CuZn2O3 in P3m1, trigonal / MACE-MPA-0 (machine-learned potential) / volume per atom 12.2 Å³ per atom
NiCoIn in P63/mmc, hexagonal, under 16 GPa pressure / MACE-MPA-0 (machine-learned potential) / volume per atom 12.9 Å³ per atom
MgZnTe2 in P3m1, trigonal, (0001) plane strained biaxially by +1.2% / DFT-LDA / volume per atom 30.7 Å³ per atom
ZrNF in F-43m, cubic / PET-MAD-S 1.6+D3(BJ) (machine-learned potential) / volume per atom 11.4 Å³ per atom
CaZn5 in P6/mmm, hexagonal / DFT (PBE) / volume per atom 17.8 Å³ per atom
Cu3Cl2Br in I4/mmm / DFT (PBE) / volume per atom 18.1 Å³ per atom
Be in P63/mmc, at 12 GPa / PET-OMAD-S (machine-learned potential) / volume per atom 7.2 Å³ per atom; vs experimental value: Be (P63/mmc) at ambient pressure: volume = 8.11 Å³/atom (diffraction)
Hg2TeS in R-3m, rhombohedral / DFT-LDA / volume per atom 23.1 Å³ per atom
Pb2SnSe3 in Immm / PET-MAD-S 1.6 (machine-learned potential) / volume per atom 28.9 Å³ per atom
PbSrNb2O6 in I-42m, tetragonal / DFT (PBE) / volume per atom 13.5 Å³ per atom
ScAlN2 in R-3m, rhombohedral / DFT-LDA / volume per atom 9.5 Å³ per atom
RhHgPb4 in I422, tetragonal, under uniaxial strain of +1.5% in the [100] direction / PET-OMAD-S (machine-learned potential) / volume per atom 24.6 Å³ per atom